Simulation summary

When Y2TcH6 [Fm-3m] is calculated with anisotropic Eliashberg theory in PBEsol, the superconducting temperature by anisotropic Eliashberg theory is 19.9 K.
We ran anisotropic Eliashberg theory in PBEsol on LiCaCeIr3 [R3m] and found that its superconducting temperature by anisotropic Eliashberg theory is 1.9 K.
When Cu2NaP2 [I4/mmm, tetragonal] is calculated with anisotropic Eliashberg theory in PBEsol, the superconducting temperature by anisotropic Eliashberg theory is 0.0 K.
We ran anisotropic Eliashberg theory in PBEsol on Y2ON [I41/amd, tetragonal] and found that its superconducting temperature by anisotropic Eliashberg theory is 0.5 K.
When AuNb2C [P63/mmc, hexagonal] is calculated with anisotropic Eliashberg theory in PBEsol, the superconducting temperature by anisotropic Eliashberg theory is 0.4 K.
When Hf3ScC4 [Pm-3m, cubic] is calculated with anisotropic Eliashberg theory in PBEsol, the superconducting temperature by anisotropic Eliashberg theory is 0.0 K.
We ran anisotropic Eliashberg theory in PBEsol on InTaTi2 [P4/mmm, tetragonal] and found that its superconducting temperature by anisotropic Eliashberg theory is 1.7 K.
When SnPt5P [P4/mmm, tetragonal] is calculated with anisotropic Eliashberg theory in PBEsol, the superconducting temperature by anisotropic Eliashberg theory is 0.4 K.
We ran anisotropic Eliashberg theory in PBEsol on Al3ZnCa [I4mm, tetragonal] and found that its superconducting temperature by anisotropic Eliashberg theory is 0.0 K.
We ran anisotropic Eliashberg theory in PBEsol on YPt5Al2 [I4/mmm] and found that its superconducting temperature by anisotropic Eliashberg theory is 0.0 K.
When LaGe5 [Immm, orthorhombic] is calculated with anisotropic Eliashberg theory in PBEsol, the superconducting temperature by anisotropic Eliashberg theory is 5.8 K. Experiment gives it a superconducting temperature of 7 K (by magnetic susceptibility and resistivity, on a powder).
When MoHf2B2 [Cmmm, orthorhombic] is calculated with anisotropic Eliashberg theory in PBEsol, the superconducting temperature by anisotropic Eliashberg theory is 0.6 K.